orthorhombic TiWGe<sub>2</sub> (Pmm2) (-2.25% uniaxial deformation along [001]) was studied in DFT-PBEsol, where its volume equals 15.3 Å³/atom. monoclinic Zn<sub>5</sub>Cd<sub>5</sub>S<sub>2</sub>Te<sub>8</sub> (Cm) was studied in Stillinger-Weber (force field), where its volume equals 29.1 Å³/atom. cubic SnCoRhMn (F-43m) (at 15 gigapascals) was studied in CHGNet 0.3.0 (machine-learned potential), where its volume equals 13.6 Å³/atom. tetragonal MnTiCa<sub>2</sub>O<sub>6</sub> (P4/mmm) was studied in DFT-PBEsol, where its volume equals 10.8 Å³/atom. monoclinic Ge<sub>4</sub>As<sub>2</sub>BrI (Cm) was studied in DFT-PBE, where its volume equals 25.8 Å³/atom. zinc-blende ZnS (F-43m) (-1.5% biaxial strain parallel to (001)) was studied in DFT-PBEsol, where its volume equals 19.0 Å³/atom. In experiments on unstrained ZnS (F-43m), the volume is 19.09 Å³/atom (diffraction). Within PBE+D3(BJ), HfGeS3Se (P3m1) is found to have a volume of 21.2 Å³/atom. tetragonal W<sub>2</sub>P (I4<sub>1</sub>/amd) was studied in PET-OMat-S (machine-learned potential), where its volume equals 15.9 Å³/atom. Within DFT-PBE, tetragonal Co<sub>4</sub>LiGe<sub>6</sub> (I-42m) is found to have a volume of 14.9 Å³/atom. orthorhombic hafnium titanate (P2<sub>1</sub>2<sub>1</sub>2) was studied in DFT (LDA), where its volume equals 10.8 Å³/atom. Within SevenNet-l3i5 (machine-learned potential), cubic AlMoWCu (F-43m) is found to have a volume of 14.8 Å³/atom. Within DFT-PBEsol, In2GaSbAs2 (P3m1) is found to have a volume of 28.5 Å³/atom. Within PET-MAD-S 1.6 (machine-learned potential), In2GaAlN4 (P3m1) (-1% biaxial strain in the (0001) plane) is found to have a volume of 13.0 Å³/atom. Within PET-OMat-S (machine-learned potential), Sc4GeAlC2 (P-6m2) (+3% uniaxial strain along [0001]) is found to have a volume of 17.7 Å³/atom. orthorhombic sodium lanthanum titanate (Amm2) was studied in MACE-MPA-0 (machine-learned potential), where its volume equals 12.0 Å³/atom. trigonal Ta<sub>4</sub>CN (P-3) was studied in PET-OMat-S (machine-learned potential), where its volume equals 13.7 Å³/atom. Within optB88-vdW, cubic tripotassium bismuthide is found to have a volume of 39.0 Å³/atom. As measured, K3Bi (P63/mmc) has a volume of 45.17 Å³/atom (diffraction). Within MACE-MPA-0 (machine-learned potential), Pb2Ti2P3Cl3 (P-6m2) (at 1 GPa) is found to have a volume of 21.0 Å³/atom. FeCoAgPb (F-43m) (at 3 GPa) was studied in DFT-PBE, where its volume equals 16.2 Å³/atom. Within DFT-PBEsol, Mn<sub>2</sub>Sc Laves phase is found to have a volume of 13.3 Å³/atom. Within DFT (r2SCAN), orthorhombic GeBi<sub>2</sub>S<sub>2</sub>Te<sub>2</sub> (Imm2) is found to have a volume of 32.9 Å³/atom. cubic perovskite europium(II) titanate (-1.2% biaxial strain parallel to (110)) was studied in DFT-PBEsol, where its volume equals 11.5 Å³/atom. Measurements on unstrained EuTiO3 (Pm-3m) find a volume of 11.91 Å³/atom (diffraction). Within DFT (r2SCAN), tetragonal HgPbSe<sub>2</sub> (P4/mmm) (at 1.5 gigapascals) is found to have a volume of 25.9 Å³/atom. Within GFN1-xTB (tight binding), tetragonal Al<sub>2</sub>PAs (P-4m2) is found to have a volume of 21.4 Å³/atom.